Computed values

MACE-MPA-0 (machine-learned potential) gives trigonal Ru2Al3 (space group P-3m1) (remark: without LO-TO splitting) a highest optical phonon frequency at Γ of 342 cm^-1. HSE gives hexagonal IrCuAl2 (space group P-6m2) (constrained to the NiCuAl2 lattice) an electronic density of states near the Fermi level (within about 0.2 eV) of 0.408 states/eV per atom. GGA-PBEsol gives TiCrSi4C6 (space group Pmm2) (remark: without LO-TO splitting) a highest optical phonon frequency at Γ of 870 cm^-1. AM05 gives cubic PdCd (space group Pm-3m) a volume per atom of 17 A^3/atom. Measurements on PdCd (P4/mmm) find a volume of 16.64 Å³/atom (diffraction). HSE06+D3 gives monoclinic ordered In0.5Al0.5Cl3 (space group C2) (-0.5% (001) biaxial strain) a d_max from Cl to its first coordination shell of 2.520 Å and an ε⊥ (normal to the (001) plane) of 0.208 %. HSE gives AlB2-type CaSi2 (space group P6/mmm) (at 2.5 GPa) a calculated E_gap of 0.0 eV. As measured, CaSi2 (Cc type, tetragonal) at ambient pressure has a band gap of 0 eV (a metal, no gap). GFN1-xTB (tight binding) predicts that brookite TiO2 (space group Pbca) (+2.25% shear strain between [100] and [001]) has a lowest ω_opt(Γ) (< 0 if imaginary) of 84.66 cm^-1. GGA-PBEsol predicts that rhombohedral BaNiBr6 (space group R-3m) has an elastic stiffness coefficient c33 of 61.68 GPa, an elastic stiffness coefficient c44 of 16.31 GPa, a Poisson's ratio νH in the Hill approximation of 0.295, a polycrystalline longitudinal elastic wave velocity vl of 2.789 km s⁻¹, a polycrystalline transverse sound velocity of 1.503 km s⁻¹ and an elastic Debye temperature θD of 165.6 K. GGA-PBEsol gives Pt (space group I4/mmm) a phonon-induced electrical resistivity parallel to the basal plane at room temperature of 4.603 uOhm cm, a c-axis ρe-ph at room temperature of 3.777 uOhm cm, an electron-phonon coupling constant λ of 0.382 and an electronic mean free path ℓ at room temperature of 10.24 nm. As measured, Pt (Fm-3m) has a resistivity of 10 μΩ cm (293 K, wire), a resistivity of 9.8 μΩ cm (annealed) and an electron–phonon coupling constant of 0.6 (empirical, from tunnelling, Tc and specific heat). GGA-PBEsol predicts that monoclinic HfSiP2 (space group Pm) has a lowest ω_opt(Γ) (< 0 if imaginary) of 130.9 cm^-1. WC predicts that cubic CrIr3 (space group Pm-3m) has a net magnetization of 0.3 μB/atom. HSE gives cubic CaLaAu2 (space group Fm-3m) an electronic density of states near the Fermi level (within about 0.2 eV) of 0.625 states/eV per atom and a mean Fermi speed of 5.946 10⁵ m/s. MACE-MPA-0 (machine-learned potential) gives monoclinic Na2ScSbS4 (space group P2/m) a Voigt–Reuss–Hill shear modulus of 26.44 GPa, an aggregate Young's modulus Y (VRH) of 66.06 GPa, a Poisson's ratio νH in the Hill approximation of 0.249, a polycrystalline longitudinal elastic wave velocity vl of 4.959 km s⁻¹, a polycrystalline transverse sound velocity of 2.865 km s⁻¹ and an elastic Debye temperature θD of 338.1 K. r²SCAN gives CaGeF6 (space group Fm-3m) a volume per atom of 16 A^3/atom. ωB97X gives tetragonal LuAsO4 (space group P4/nbm) a calculated E_gap of 10.5 eV. PET-OMAD-S (machine-learned potential) gives Hg2Zn2Se3Te (space group R3m) an elastic stiffness coefficient c44 of 15.80 GPa, a Poisson's ratio νH in the Hill approximation of 0.344, a polycrystalline longitudinal elastic wave velocity vl of 3.322 km s⁻¹, a polycrystalline transverse sound velocity of 1.621 km s⁻¹ and an elastic Debye temperature θD of 180.8 K.